Simulation summary

PET-MAD-S 1.6 (machine-learned potential) run on NbMoCN (P3m1, trigonal) finished: shear modulus (Hill average) = 152.1 GPa, Young's modulus (Hill average) = 383.6 GPa, elastic constant C11 = 483.5 GPa, elastic constant C12 = 226.9 GPa, elastic constant C13 = 104.8 GPa, elastic constant C33 = 569.4 GPa
EAM (force field) run on face-centered cubic Ti finished: shear modulus (Hill average) = 34.05 GPa, Young's modulus (Hill average) = 91.60 GPa, elastic constant C11 = 120.0 GPa, elastic constant C12 = 87.88 GPa, elastic constant C44 = 56.03 GPa, Poisson's ratio (Hill average) = 0.345; vs experiment: Ti (P63/mmc): shear modulus = 43.4 GPa (single crystal, Hill average of measured single-crystal constants); Ti (hcp, P63/mmc): Young's modulus = 120 GPa, Poisson's ratio = 0.34
DFT-PBEsol run on HgZnSeTe (R3m, rhombohedral) (remark: doubtful) finished: shear modulus (Hill average) = 15.14 GPa, Young's modulus (Hill average) = 41.14 GPa, elastic constant C11 = 66.83 GPa, elastic constant C12 = 38.26 GPa, elastic constant C13 = 34.87 GPa, elastic constant C33 = 88.17 GPa
DFT-r2SCAN run on CdTe finished: shear modulus (Hill average) = 14.07 GPa, Young's modulus (Hill average) = 37.81 GPa, elastic constant C11 = 51.53 GPa, elastic constant C12 = 34.70 GPa, elastic constant C44 = 19.85 GPa; vs experiment: shear modulus = 14.2 GPa, Young's modulus = 37 GPa (zincblende), C11 = 56.2 GPa (zinc blende, 77 K), C12 = 36.9 GPa (300 K), C44 = 19.9 GPa (cubic, single crystal)
SevenNet-0 (machine-learned potential) run on MgCd2Zn5Se8 (P3m1) finished: shear modulus (Hill average) = 17.24 GPa, Young's modulus (Hill average) = 46.46 GPa, elastic constant C11 = 73.59 GPa, elastic constant C12 = 41.31 GPa, elastic constant C13 = 33.63 GPa, elastic constant C33 = 93.45 GPa
DFT-PBEsol run on FeSi-type RuSi finished: shear modulus (Hill average) = 110.2 GPa, Young's modulus (Hill average) = 285.2 GPa, elastic constant C11 = 329.8 GPa, elastic constant C12 = 182.0 GPa, elastic constant C44 = 144.0 GPa
PET-OMAD-S (machine-learned potential) run on wurtzite LiBr (P6_3mc, hexagonal) finished: shear modulus (Hill average) = 5.38 GPa, Young's modulus (Hill average) = 14.82 GPa, elastic constant C11 = 27.48 GPa, elastic constant C12 = 16.60 GPa, elastic constant C13 = 17.00 GPa, elastic constant C33 = 26.65 GPa; vs experiment: LiBr (NaCl structure, Fm-3m): shear modulus = 15.02 GPa (polycrystal, 298 K, Voigt-Reuss-Hill average of single-crystal constants, from single-crystal elastic constants), Young's modulus = 37.67 GPa (polycrystal, 298 K, Voigt-Reuss-Hill average of single-crystal constants, from single-crystal elastic constants)
DFT-r2SCAN run on CdS (F-43m, cubic), on the lattice of CdSe finished: shear modulus (Hill average) = 19.33 GPa, Young's modulus (Hill average) = 48.51 GPa, elastic constant C11 = 49.23 GPa, elastic constant C12 = 24.77 GPa, elastic constant C44 = 26.29 GPa; vs experiment: unstrained CdS (P63mc): shear modulus = 15 GPa, Young's modulus = 45 GPa
MACE-MPA-0 (machine-learned potential) run on CuWO3 (Pm-3m, cubic) finished: shear modulus (Hill average) = 74.62 GPa, Young's modulus (Hill average) = 199.1 GPa, elastic constant C11 = 362.8 GPa, elastic constant C12 = 118.7 GPa, elastic constant C44 = 53.07 GPa, Poisson's ratio (Hill average) = 0.334
rigid-ion Morse (force field) run on Sr3ZrTi2O9 (Cmmm) finished: shear modulus (Hill average) = 96.87 GPa, Young's modulus (Hill average) = 244.6 GPa, Poisson's ratio (Hill average) = 0.262, longitudinal speed of sound in a polycrystal = 7.667 km/s, transverse speed of sound in a polycrystal = 4.352 km/s, elastic Debye temperature = 615.0 K
DFT (LDA) run on zincblende SiGe finished: shear modulus (Hill average) = 57.25 GPa, Young's modulus (Hill average) = 139.2 GPa, energy relative to the R-3m structure = 0.76 meV/atom
SevenNet-0 (machine-learned potential) run on AgCuSn2 (P-3m1, trigonal) finished: shear modulus (Hill average) = 9.06 GPa, Young's modulus (Hill average) = 26.10 GPa, elastic constant C11 = 81.01 GPa, elastic constant C12 = 77.14 GPa, elastic constant C13 = 60.49 GPa, elastic constant C33 = 105.2 GPa
PET-OMat-S (machine-learned potential) run on SnSrHf2O6 (P4/mmm, tetragonal), at 3 GPa finished: shear modulus (Hill average) = 94.27 GPa, Young's modulus (Hill average) = 240.2 GPa, elastic constant C11 = 356.1 GPa, elastic constant C12 = 89.27 GPa, elastic constant C13 = 86.01 GPa, elastic constant C33 = 360.6 GPa
PET-MAD-S 1.6 (machine-learned potential) run on LuCuPF (R3m, rhombohedral) finished: shear modulus (Hill average) = 54.31 GPa, Young's modulus (Hill average) = 139.2 GPa, elastic constant C11 = 216.1 GPa, elastic constant C12 = 90.96 GPa, elastic constant C13 = 52.33 GPa, elastic constant C33 = 156.3 GPa
PBE+D3 run on LiBiO3 (R-3c, rhombohedral) finished: shear modulus (Hill average) = 53.93 GPa, Young's modulus (Hill average) = 137.1 GPa, elastic constant C11 = 180.8 GPa, elastic constant C12 = 71.29 GPa, elastic constant C13 = 66.73 GPa
PET-OMat-S (machine-learned potential) run on Cr4AlPbC2 (P-6m2, hexagonal) finished: shear modulus (Hill average) = 45.15 GPa, Young's modulus (Hill average) = 120.7 GPa, elastic constant C11 = 215.1 GPa, elastic constant C12 = 71.93 GPa, elastic constant C13 = 84.20 GPa, elastic constant C33 = 199.0 GPa